Simulation summary

GGA-PBE gives a 2D form of SnGeRhVTe6 a lattice constant a of 6.981 Å, a mean distance to the nearest neighbour of 2.669 Å, a height between the outermost atoms of 3.379 Å, a shortest distance from Te to its first shell of neighbours of 2.637 Å and a longest distance from Te to its first shell of neighbours of 2.818 Å.
rev-vdW-DF2 predicts that CuFeSeTe [Pmm2] (-0.8% biaxial strain in the (001) plane) has a lattice constant a of 3.852 Å, a lattice constant b of 3.853 Å, a lattice constant c of 5.749 Å, a density of 6.343 g/cm³, a mean distance to the nearest neighbour of 2.458 Å and a shortest distance from Se to its first shell of neighbours of 2.415 Å.
GGA-PBE gives InB2P3 [R3] (+2% biaxial strain in the (11-20) plane) a lattice constant a of 6.185 Å, a lattice constant c of 18.40 Å, a density of 3.808 g/cm³, a mean distance to the nearest neighbour of 2.078 Å, a shortest distance from P to its first shell of neighbours of 1.912 Å and a longest distance from P to its first shell of neighbours of 2.651 Å.
r2SCAN+rVV10 gives rhombohedral graphite (C) [R-3m] a lattice constant a of 2.457 Å, a lattice constant c of 10.03 Å, a density of 2.283 g/cm³, a mean distance to the nearest neighbour of 1.419 Å, a shortest distance from C to its first shell of neighbours of 1.419 Å and a longest distance from C to its first shell of neighbours of 1.419 Å. When it is measured, a = 2.456, c = 10.044 Å (β-graphite (rhombohedral, 3R)). When C (phase not stated) is measured, the density is 3.5 g/cm³ (293 K, higher of two allotrope values).
GGA-PBEsol predicts that Ga3InSc2N6 [Pm] (biaxial ε∥ = +1%, (001) plane) has a lattice constant a of 5.418 Å, a lattice constant b of 3.144 Å, a lattice constant c of 7.555 Å, a density of 6.424 g/cm³, a mean distance to the nearest neighbour of 2.144 Å and a shortest distance from Ga to its first shell of neighbours of 2.076 Å.
GGA-PBEsol predicts that GeSiCSn [P3m1] has a lattice constant a of 3.716 Å, a lattice constant c of 12.31 Å, a density of 5.221 g/cm³ and a mean distance to the nearest neighbour of 2.178 Å.
PBE+U predicts that Sr6Pr2Fe4O15 [C2] has a lattice constant a of 18.61 Å, a lattice constant b of 5.995 Å, a lattice constant c of 7.965 Å and a β of the conventional cell of 90.20 °.
GGA-PBEsol gives NiFe3B4 [Pmn21] (biaxial ε∥ = +0.75%, (100) plane) a lattice constant a of 2.923 Å, a lattice constant b of 10.69 Å, a lattice constant c of 3.978 Å, a density of 7.199 g/cm³, a mean distance to the nearest neighbour of 1.946 Å and a shortest distance from B to its first shell of neighbours of 1.781 Å.
GGA-PBEsol predicts that In5P3As2 [R3m] has a lattice constant a of 4.217 Å, a lattice constant c of 51.62 Å, a density of 5.118 g/cm³ and a mean distance to the nearest neighbour of 2.564 Å.
GGA-PBEsol gives TiNiSi2 [Pmn21] (+0.8% biaxial strain in the (001) plane) a lattice constant a of 3.814 Å, a lattice constant b of 5.477 Å, a lattice constant c of 4.915 Å, a density of 5.264 g/cm³, a mean distance to the nearest neighbour of 2.409 Å and a shortest distance from Ni to its first shell of neighbours of 2.361 Å.
GGA-PBEsol predicts that TaZrC2 [R-3m] has a lattice constant a of 3.208 Å, a lattice constant c of 15.80 Å, a density of 10.48 g/cm³, a mean distance to the nearest neighbour of 2.252 Å, a shortest distance from Ta to its first shell of neighbours of 2.232 Å and a longest distance from Ta to its first shell of neighbours of 2.232 Å.
r²SCAN gives Ni4SiGe3 [Pm] a lattice constant a of 5.287 Å, a lattice constant b of 3.396 Å, a lattice constant c of 5.763 Å, a density of 7.714 g/cm³, a mean distance to the nearest neighbour of 2.310 Å and a β of the conventional cell of 90.02 °.
r²SCAN gives Ge5Si3 [Pmm2] a lattice constant a of 3.944 Å, a lattice constant b of 7.892 Å, a lattice constant c of 5.566 Å, a density of 4.289 g/cm³, a mean distance to the nearest neighbour of 2.405 Å and a shortest distance from Ge to its first shell of neighbours of 2.396 Å.
GGA-PBEsol predicts that Ga4As3Sb [Cm] has a lattice constant a of 15.16 Å, a lattice constant b of 4.075 Å, a lattice constant c of 7.049 Å, a density of 5.385 g/cm³, a mean distance to the nearest neighbour of 2.476 Å and a β of the conventional cell of 117.7 °.
GGA-PBE predicts that Pb2SSe [P21/m] (-2.4% [001] uniaxial strain) has a lattice constant a of 10.63 Å, a lattice constant b of 4.359 Å, a lattice constant c of 10.33 Å, a density of 7.702 g/cm³, a mean distance to the nearest neighbour of 3.019 Å and a shortest distance from Pb to its first shell of neighbours of 2.987 Å.
GGA-PBE predicts that Zn2ScAu [Fm-3m] has a lattice constant a of 6.425 Å, a density of 9.333 g/cm³ and a mean distance to the nearest neighbour of 2.782 Å.
GGA-PBE predicts that Al2Ga3As3Sb2 [I-4m2] (at p = 1.5 GPa) has a lattice constant a of 4.168 Å, a lattice constant c of 29.37 Å, a density of 4.761 g/cm³, a mean distance to the nearest neighbour of 2.525 Å, a shortest distance from Sb to its first shell of neighbours of 2.624 Å and a longest distance from Sb to its first shell of neighbours of 2.631 Å.
GGA-PBE predicts that AgCrSe2 (silver chromium diselenide) [R3m] (biaxial ε∥ = +1.5%, (11-20) plane) has a lattice constant a of 3.782 Å, a lattice constant c of 21.39 Å, a density of 6.062 g/cm³, a mean distance to the nearest neighbour of 2.557 Å, a shortest distance from Cr to its first shell of neighbours of 2.533 Å and a longest distance from Cr to its first shell of neighbours of 2.604 Å. In the lab, unstrained AgCrSe2 (R3m) shows a = 3.681, c = 21.21 Å (300 K, diffraction).
GGA-PBE predicts that B2 CdAg has a lattice constant a of 3.380 Å, a density of 9.471 g/cm³ and a mean distance to the nearest neighbour of 2.927 Å. When it is measured, a = 3.32 Å (CsCl type).
r²SCAN gives WSi3C4 [P3m1] a lattice constant a of 3.092 Å, a lattice constant c of 21.17 Å, a density of 5.988 g/cm³, a mean distance to the nearest neighbour of 1.913 Å, a shortest distance from Si to its first shell of neighbours of 1.887 Å and a longest distance from Si to its first shell of neighbours of 1.904 Å.
GGA-PBE gives SnSiO4 [C2] (+2% [100] uniaxial strain) a lattice constant a of 5.425 Å, a lattice constant b of 9.375 Å, a lattice constant c of 9.029 Å, a density of 3.049 g/cm³, a mean distance to the nearest neighbour of 1.708 Å and a shortest distance from Si to its first shell of neighbours of 1.622 Å.
GGA-PBEsol predicts that CoY2SrO5 [Immm] (ferromagnetic) has a lattice constant a of 3.624 Å, a lattice constant b of 5.627 Å, a lattice constant c of 11.29 Å, a density of 5.831 g/cm³ and a mean distance to the nearest neighbour of 2.168 Å.
PBE+U gives Mn2La2SiO7 [P21212] a lattice constant a of 7.956 Å, a lattice constant b of 7.960 Å and a lattice constant c of 5.603 Å.
GGA-PBEsol predicts that PdTiNb2Si4 [Pm] has a lattice constant a of 5.165 Å, a lattice constant b of 3.606 Å, a lattice constant c of 6.452 Å, a density of 6.329 g/cm³, a mean distance to the nearest neighbour of 2.525 Å and a β of the conventional cell of 98.93 °.
GGA-PBEsol gives PbGaCu6 [Pmm2] (-1% [100] uniaxial strain) a lattice constant a of 4.170 Å, a lattice constant b of 5.634 Å, a lattice constant c of 4.621 Å, a density of 10.07 g/cm³, a mean distance to the nearest neighbour of 2.552 Å and a shortest distance from Ga to its first shell of neighbours of 2.569 Å.
GGA-PBE gives Ru5Ta3B2 [P4/mbm] a lattice constant a of 9.450 Å.
GGA-PBEsol gives CsGeI2Br [Pmmm] (biaxial ε∥ = -0.8%, (001) plane) a lattice constant a of 4.298 Å, a lattice constant b of 5.417 Å, a lattice constant c of 7.990 Å, a density of 4.813 g/cm³, a mean distance to the nearest neighbour of 3.071 Å and a shortest distance from I to its first shell of neighbours of 2.994 Å.
GGA-PBE predicts that FeLaS3 [R3m] has a lattice constant a of 6.458 Å, a lattice constant c of 8.372 Å, a density of 4.793 g/cm³, a mean distance to the nearest neighbour of 2.395 Å, a shortest distance from Fe to its first shell of neighbours of 2.245 Å and a longest distance from Fe to its first shell of neighbours of 2.437 Å.
GGA-PBEsol gives W2V [Fmmm] (biaxial ε∥ = +0.8%, (001) plane) a lattice constant a of 3.124 Å, a lattice constant b of 4.464 Å, a lattice constant c of 12.89 Å, a density of 15.47 g/cm³, a mean distance to the nearest neighbour of 2.624 Å and a shortest distance from W to its first shell of neighbours of 2.624 Å.
GGA-PBEsol predicts that BiCuK2F6 [P4/mmm] has a lattice constant a of 4.439 Å, a lattice constant c of 9.193 Å, a density of 4.259 g/cm³ and a mean distance to the nearest neighbour of 2.326 Å.
GGA-PBEsol predicts that InAl5N4As2 [Cm] has a lattice constant a of 12.77 Å, a lattice constant b of 3.451 Å, a lattice constant c of 8.208 Å, a density of 4.312 g/cm³, a mean distance to the nearest neighbour of 2.026 Å and a β of the conventional cell of 104.0 °.
GGA-PBEsol predicts that NbTaO5 [C2/m] (at p = 1.5 GPa) has a lattice constant a of 7.653 Å, a lattice constant b of 7.698 Å, a lattice constant c of 6.788 Å, a density of 6.142 g/cm³, a mean distance to the nearest neighbour of 1.921 Å and a shortest distance from O to its first shell of neighbours of 1.883 Å.